First-principles data

[MACE-MPA-0 (machine-learned potential)] orthorhombic AlAs3Ga3Sb in No. 38: heat of formation = -0.30 eV/atom
[rMS-RPBEl] Pd3Ta, (10-10) film, ~14 Å thick ({10-10} of the parent hexagonal lattice), outermost Pd replaced by Au: work function Φ = 4.74 eV
[TPSS] tetragonal Te4Ti5 in No. 87, Zr on the Ti site (7-fold site), 1-in-15 replacement (remark: doubtful: it includes the strain energy of another functional's geometry): energy of substitution = -0.16 eV
[DFT (LDA)] monoclinic GaSe2TeY4 in No. 10, Sn on the Ga site, 1-in-4 replacement (remark: doubtful: it includes the strain energy of another functional's geometry): energy of substitution = -0.24 eV
[DFT-r2SCAN] delta-Ni2Al3 in P-3m1: V/N = 13.5 Å³ per atom
[HSE06+D3(BJ)] orthorhombic MoSe4Ta in No. 51, P on the Se site (next to 2 Mo and 1 Ta), 1-in-16 replacement (remark: doubtful: the cells may differ in a second way, such as a distortion that only some of them made, so their differences needn't come from the stated change): DOS within ~0.4 eV of E_F = 0.309 states/eV per atom
[DFT-HSE06] InGa2Sb3 in C2221, (010) surface, 9.4 Å film (remark: doubtful: the cells may differ in a second way, such as a distortion that only some of them made, so their differences needn't come from the stated change): DOS within ~0.2 eV of E_F = 0.262 states/eV per atom
[DFT-HSE06] MgCd2Hg2Te5 in Imm2, (010) surface, 9.2 Å film: IP = 5.66 eV
[Stillinger-Weber (force field)] (100)-oriented orthorhombic Cd2SeTe surface in No. 31, 8.9 Å thick film: specific surface energy = 0.66 J m-2
[SevenNet-l3i5 (machine-learned potential)] monoclinic CaCdO5Sr3 in No. 8: heat of formation = -2.42 eV/atom
[SCAN+rVV10] (100)-oriented tetragonal AlAu4 surface in No. 87, 10.8 Å thick film: DOS within ~0.2 eV of E_F = 0.288 states/eV per atom
[DFT-HSE06] cubic FeMn2Sn in No. 216: magnetic moment = 2.69 Bohr magnetons per atom [experiment: FeMn2Sn (alloy, P63/mmc): saturation moment per atom = 1.045 μB (5 K, neutron powder diffraction)]
[DFT-HSE06] orthorhombic Co12TaTiW2 in No. 38: DOS within ~0.4 eV of E_F = 0.446 states/eV per atom
[PBEsol+DMFT] FeCo9 in P-6m2, Ni substituting for Co (site 5 of 5), 11.1% Ni: largest lasting magnetic moment of any d shell in the paramagnetic regime = 1.792 Bohr magnetons, largest equal-time local magnetic moment of any d shell = 2.389 Bohr magnetons
[DFT-HSE06] PSiTa, (100) film, ~8 Å thick, indexed on the ordered crystal's axes, outermost Ta replaced by W: DOS within ~0.2 eV of E_F = 0.181 states/eV per atom
[DFT-r2SCAN] WO2Cl2 in Cc, sheet, 3 layers: electron affinity χ = 5.85 eV